Computed values

Crystal & Symmetry & Case & observed & Method & Remark & Volume [Å³/atom] \\
\hline
TaMnPd$_6$ & P4/mmm & pressure: 10 GPa & - & DFT-HSE06 & - & 14 \\
BaAgCu$_2$ & R$\bar{3}$m & - & - & MS-PBEl & - & 24 \\
BaCdSeTe & R3m & - & - & DFT-HSE06 & - & 32 \\
SrCaSn$_4$ & P2/m & - & - & DFT-r2SCAN & - & 32 \\
Co$_2$V$_2$Se$_3$S$_3$ & Pm & - & - & MACE-MPA-0 (machine-learned potential) & - & 17 \\
Ti$_{10}$B$_5$CSi$_4$ & Pm & uniaxial strain ε = -0.5% along [100] & - & PET-MAD-S 1.6 (machine-learned potential) & - & 13 \\
CaGa2Po4 & I422 & - & - & DFT-r2SCAN & - & 34 \\
CrPt4Ni3 & I4/mmm & -2.4% uniaxial strain along [001] & - & DFT-r2SCAN & doubtful & 13 \\
Zr3AlN & Cmcm & - & - & SevenNet-0 (machine-learned potential) & - & 18 \\
Cr$_3$Fe & Cmcm & biaxial ε$_∥$ = -2.4%, (001) plane & - & DFT-PBEsol & - & 11 \\
Cr5Fe3 & Cmmm & - & - & MACE-MPA-0 (machine-learned potential) & - & 12 \\
TaPt$_2$Al$_3$ & P4/mmm & - & - & DFT-r2SCAN & - & 15 \\
PbSn4O9 & C2 & - & - & HSE12s & - & 16 \\
HfCrN & P4/nmm & - & - & r2SCAN+rVV10 & - & 12 \\
Ge$_7$Si$_2$C & R3m & pressure: 6 GPa & - & DFT-PBEsol & - & 19 \\
Sr$_2$LuRuO$_6$ & P4/mmm & - & Sr2LuRuO6 (P21/c): volume 13.36 Å³/atom (diffraction) & DFT-r2SCAN & not the ground state & 14 \\